Simulation summary

We ran PBE on SnGe$_4$Te$_5$ [I4/mmm, No. 139] and found that its calculated band gap is 0.20 eV.

We ran GW (G₀W₀@PBE) on lithium niobite [P6$_3$/mmc, No. 194] ((11$\bar{2}$0) in-plane biaxial strain of +2%, no out-of-plane cell relaxation) and found that its calculated band gap is 2.27 eV.

We ran PBE on Cd$_3$HgTe$_4$ [P$\bar{4}$3m, No. 215] (-1% equibiaxial strain in (001)) and found that its calculated band gap is 0.41 eV. As measured, Cd0.75Hg0.25Te (alloy, F-43m) has an optical gap of 1.03 eV (film, electrodeposited, annealed at 300 C, optical absorption).

When Zn$_2$STe [P$\bar{4}$m2, No. 115] (-2.25% equibiaxial strain in (110)) is calculated with PBE, the calculated band gap is 0.89 eV. Measurements on unstrained ZnS0.5Te0.5 (alloy) find a band gap of 2.36 eV.

When Cs$_2$RbBiF$_6$ [Fm$\bar{3}$m, No. 225] ((001) in-plane biaxial strain of +1.6%, no out-of-plane cell relaxation) is calculated with optB88-vdW, the calculated band gap is 4.74 eV.

We ran LDA on B$_2$NP [P$\bar{6}$m2, No. 187] and found that its calculated band gap is 0.41 eV.

When Na$_3$HF$_2$ [C2/m, No. 12] is calculated with HSE06@PBE, the calculated band gap is 5.34 eV.

When face-centered cubic tantalum is calculated with vdW-DF-cx, the calculated band gap is 0.00 eV. Experiment gives Ta (Im-3m) a band gap of 0 eV (a metal, no gap).

When Ge$_2$SSe [R$\bar{3}$m, No. 166] (at a pressure of 6 GPa) is calculated with PBE, the calculated band gap is 0.00 eV. As measured, Ge2SSe (alloy, Pnma) at ambient pressure has a band gap of 1.38 eV (polarised absorption and photoreflectance).

When ScZn$_2$S$_3$F [P$\bar{6}$m2, No. 187] is calculated with PBE, the calculated band gap is 1.66 eV.

When Hf$_5$S$_2$Se$_8$ [P$\bar{3}$m1, No. 164] is calculated with HSE03, the calculated band gap is 0.77 eV. As measured, HfS0.4Se1.6 (alloy, CdI2-type layered hexagonal, P-3m1) has a band gap of 1.35 eV (300 K, optical absorption).

When TiMoP [Pmn2$_1$, No. 31] ((001) in-plane biaxial strain of +2.4%, no out-of-plane cell relaxation) is calculated with LDA, the calculated band gap is 0.00 eV.

When FeCoNi [I4mm, No. 107] (at a pressure of 16 GPa) is calculated with PBE, the calculated band gap is 0.00 eV.

We ran PBEsol on HgCd2S2Se [Imm2] (on the lattice of HgZn2S2Se) and found that its calculated band gap is 0.46 eV.

When ZrTeO$_4$ [Cmmm, No. 65] is calculated with mBJ, the calculated band gap is 1.72 eV.

We ran HSE06@PBE on Pb$_2$WTeO$_8$ [I$\bar{4}$, No. 82] and found that its calculated band gap is 3.75 eV.

When GeBiSb3Te7 [P3m1] (-2.4% biaxial strain in the (0001) plane) is calculated with rev-vdW-DF2 (remark: doubtful: the gap is so narrow that the bands may be crossed or inverted), the calculated band gap is 0.12 eV.

When wurtzite CdTe [P63mc] (+1% uniaxial strain along [1-100]) is calculated with LDA, the calculated band gap is 0.67 eV. As measured, CdTe (P63mc) has a band gap of 1.47 eV (film, UV-Vis absorption).

We ran HSE06@PBE on Cd$_6$S$_3$Se$_2$Te [Cm, No. 8] ([001] axis strained uniaxially by -0.5%) and found that its calculated band gap is 1.30 eV.

We ran GLLB-SC on HfSiC$_2$ [R3m, No. 160] (-1% equibiaxial strain in (0001)) and found that its calculated band gap is 2.32 eV.

We ran r2SCANh on magnesium cobaltite [Pmmn, No. 59] and found that its calculated band gap is 2.88 eV.

We ran PBE0 on InGa2As3 [P3m1] and found that its calculated band gap is 1.32 eV.

We ran PBE0 on cubic perovskite calcium hafnate and found that its calculated band gap is 6.05 eV.

We ran HSEsol on AuGaBr4 [C2/m] and found that its calculated band gap is 2.64 eV.

When Li8GeO6 [R-3] (on the lattice of Li8SnO6) is calculated with HSE06@PBE, the calculated band gap is 5.25 eV.

We ran PBEsol on In$_2$Ga$_4$AlAs$_7$ [Imm2, No. 44] (same cell size and shape as In$_2$Ga$_4$AlP$_7$) and found that its calculated band gap is 0.89 eV.

We ran RPBE on MgTiO3 [R-3] (on the lattice of MnTiO3) and found that its calculated band gap is 3.51 eV. Experimentally, unstrained MgTiO3 (geikielite, R-3) has a band gap of 3.7 eV.

We ran PBEsol on B-gadolinium oxide (-3.6% equibiaxial strain in (001)) and found that its calculated band gap is 2.87 eV. In experiments on Gd2O3 (C2/m), the optical gap is 5.1 eV (roughly, at an unstated temperature, by electron energy-loss spectroscopy, on a thinned polycrystal).

We ran HSE06+D3(BJ)-ATM on potassium tetrafluoroaluminate [I$\bar{4}$m2, No. 119] (+3% [100]/[001] shear strain) and found that its calculated band gap is 8.61 eV.

We ran GLLB-SC on SnPbO$_3$ [Amm2, No. 38] (-3.6% equibiaxial strain in (001)) and found that its calculated band gap is 3.52 eV. In the lab, unstrained SnPbO3 (Fd-3m) shows a band gap of 2.8 eV (powder, UV-vis diffuse reflectance).

When AgAlSSe [R3m, No. 160] (+1.5% equibiaxial strain in (0001)) is calculated with PBE, the calculated band gap is 0.00 eV.

When Cs$_2$CuF$_6$ [Fm$\bar{3}$m, No. 225] is calculated with PBEsol, the calculated band gap is 0.00 eV.